CoNiGeSi in Pmc2$_{1}$, (010) surface, 17.5 Å film by RPBE -> calculated band gap E$_{g}$ 0.00 eV
NbN in I41md, (110) surface, 4.1 Å film by HSE06 -> calculated band gap E$_{g}$ 0.00 eV [measured: bulk NbN (δ, cubic, Fm-3m): band gap 0 eV (a metal, no gap)]
SnGeSi in C2/m, (100) surface, 12.4 Å film, hydrogen-capped by HSEsol -> calculated band gap E$_{g}$ 1.05 eV
cadmium arsenide (CdAs) in Pbca, (010) surface, 3.9 Å film by HSE06@PBE -> calculated band gap E$_{g}$ 1.42 eV
SnGeTi2O8 in P3 by PBEsol -> calculated band gap E$_{g}$ 3.63 eV
lithium bismuth oxide (LiBiO$_{3}$) in R$\bar{3}$c by PBE0@PBE -> calculated band gap E$_{g}$ 2.38 eV [measured: LiBiO3 (Pccn): optical gap 1.7 eV (diffuse reflectance)]
lanthanum gallium oxide (LaGaO$_{3}$) in Imma by PBE+D3 -> calculated band gap E$_{g}$ 3.16 eV [measured: LaGaO3 (Pnma): band gap 4.4 eV]
Mg$_{3}$Zn$_{2}$CdS$_{3}$Se$_{3}$ in P31m by PBEsol -> calculated band gap E$_{g}$ 1.73 eV